Calculated properties

Calculations on Y₃SbO₆ (#148) with DFT-PBEsol yield a formation energy of -2.99 eV/atom.

Calculations on VS(010) (#62) (t_film = 7.9 Å) with DFT-HSE06 (remark: doubtful: it includes the strain energy of another functional's geometry) yield a surface energy of 1.31 J/m2.

Calculations on a freestanding sheet of Mo₂HfO₈ with TASK yield an ionization potential of 9.37 eV.

With DFT-PBEsol, we obtain for a neutral Rb monovacancy in AgPdRb₂F₆ (#139) (30 atoms/cell) a mean outward shift of the defect site's first shell of neighbours of 0.066 Å and a largest shift of a host atom of 0.119 Å.

Calculations on substitutional Al on the Zn site in Zn₂Pt₇Ca₃ (#12) (site fraction 1/6) with rev-vdW-DF2 yield a density of states within about 0.4 eV of the Fermi level of 0.499 states/eV per atom.

Calculations on a (110)-cut slab of BiMnO₄ (film thickness ~8 Å, plane indexed on the ordered lattice, Se replacing the outermost O atoms) with DFT-HSE06 yield a work function of 5.61 eV.

With r2SCAN+SOC, we obtain for substitutional Pb on the Al site in AlPtMo₃Nb₃ (#146) (site fraction 1/4) (remark: doubtful: it includes the strain energy of another functional's geometry) a substitution energy of 1.84 eV.

Calculations on FeSrBaO₄ (#63) with DFT-HSE06 (remark: doubtful) yield a spin polarisation near the Fermi level of 99.90 %.

With rev-vdW-DF2, we obtain for hexagonal close-packed Ti a density of states within about 0.4 eV of the Fermi level of 1.328 states/eV per atom.

With DFT-PBEsol, we obtain for Ni2CuIn (I-4m2) a density of states within about 0.2 eV of the Fermi level of 0.577 states/eV per atom, a mean Fermi velocity of 4.906 10⁵ m/s, a shear modulus (Hill average) of 50.94 GPa, a Young's modulus (Hill average) of 138.5 GPa, an elastic constant C11 of 201.1 GPa and an elastic constant C12 of 144.2 GPa.

Calculations on Sn substituting for In in InGaAl2Sb4 (I-4) (1 in 5) with DFT-r2SCAN yield a lattice constant a of 6.276 Å, a lattice constant c of 12.56 Å, a mean distance from the doped site to its 4 nearest neighbours of 2.850 Å and a change in volume per atom of 1.060 %.

Calculations on In7NiSe8 (Cm) (far pair) with r2SCAN+rVV10 (remark: doubtful: the moment doesn't fit the electron count, so bands are partly filled on this k-mesh) yield a net spin moment of the cell of 2.133 μB and a largest spin moment on one atom of 0.952 μB.

With rVV10, we obtain for beta-As2Te3 (R-3m) (remark: doubtful: two programs disagree under rVV10) a volume of 29.1 Å³/atom. In the lab, As2Te3 (C2/m) shows a volume of 28.47 Å³/atom (diffraction).

With DFT-HSE06, we obtain for NbTaCr₂C₄(112̄0) (#166) (t_film = 4.6 Å) a calculated band gap of 0.00 eV.

With DFT-r2SCAN, we obtain for ZnTe(101̄0) (#186) (t_film = 3.7 Å) a calculated smallest direct gap of 2.403 eV. When bulk ZnTe (F-43m) is measured, the band gap is 2.26 eV (298 K).

With DFT-PBEsol, we obtain for Bi substituting for Nb in A15 Nb3Al (Pm-3n) (1 in 24) a substitution energy of 0.52 eV.

Calculations on GaIr₃Y₂(101̄0) (#194) (t_film = 14.2 Å) with r2SCAN+SOC yield a work function of 3.50 eV.

With DFT-r2SCAN, we obtain for NbTaC₂(101) (#141) (t_film = 4.0 Å) a surface energy of 2.38 J/m2.

Calculations on the (10-11) surface of MgHfO3 (R-3) (4.4 Å film) with DFT-r2SCAN yield an ionization potential of 5.76 eV.

Calculations on a neutral Ti vacancy (next to 4 Ge and 6 Si) in Ti3TaGe2Si6 (C222) (48-atom cell) with DFT-r2SCAN yield a density of states within about 0.4 eV of the Fermi level of 0.288 states/eV per atom.

With PBEsol+U, we obtain for Fe substituting for Sn in ilmenite CdSnO3 (R-3) (1 in 8) a calculated widest gap near the Fermi level of 0.761 eV and a calculated gap between filled and empty levels of 0.000 eV. Measurements on undoped CdSnO3 (ilmenite, R-3) find a band gap of 3.07 eV.

Calculations on RuLaGe₃(100) (#107) (t_film = 8.8 Å) with r2SCAN+SOC (remark: doubtful: it includes the strain energy of another functional's geometry) yield a surface energy of 1.16 J/m2.

With DFT-r2SCAN, we obtain for the (100) surface of AlSb (P42/mnm) (7.5 Å film) an ionization potential of 4.85 eV. When AlSb (phase not stated) is measured, the ionisation energy is 5.22 eV (photothreshold).

With DFT-PBEsol, we obtain for Nb₂TaSi₂Ge₄ (#1) a volume of 15.3 Å³/atom.

Calculations on the (010) surface of MgZrNi2 (Amm2) (6.7 Å film) with DFT-HSE06 yield a work function of 3.56 eV.

Calculations on GaGeO3 (P-31m) with DFT-PBEsol yield a shear modulus (Hill average) of 57.29 GPa, a Young's modulus (Hill average) of 149.3 GPa, an elastic constant C11 of 263.8 GPa and an elastic constant C12 of 93.40 GPa.

With DFT-r2SCAN, we obtain for Mo₂ZrHfO₁₀ (#2) (remark: doubtful) a hole mass (harmonic mean over directions) of 0.627 m_e.

With DFT-HSE06, we obtain for substitutional Si on the C site in GaMnTiC (#187) (site fraction 1/8) a density of states within about 0.4 eV of the Fermi level of 0.274 states/eV per atom, a spin polarisation near the Fermi level of -15.22 %, a net spin moment of the cell of 26.92 μB and a largest spin moment on one atom of 3.822 μB.

Calculations on a neutral Ge monovacancy (site 4 of 4) in Ge₃C₂ (#119) (Ge-rich environment, 50 atoms per supercell) with SevenNet-0 (machine-learned potential) (remark: doubtful: it relaxed to a cell whose proportions differ from the given one's by over 8%) yield a formation energy of -0.29 eV.

With DFT-r2SCAN, we obtain for Cu₅P₂(010) (#72) (t_film = 11.1 Å) a density of states within about 0.2 eV of the Fermi level of 0.309 states/eV per atom.

Calculations on AlPt₅ (#123) with DFT-HSE06 yield a density of states within about 0.4 eV of the Fermi level of 0.729 states/eV per atom.

With DFT-PBEsol, we obtain for GdAl2Si2 (P-3m1) a density of states within about 0.4 eV of the Fermi level of 0.684 states/eV per atom, a spin polarisation near the Fermi level of -53.59 % and a largest spin moment on one atom of 6.962 μB.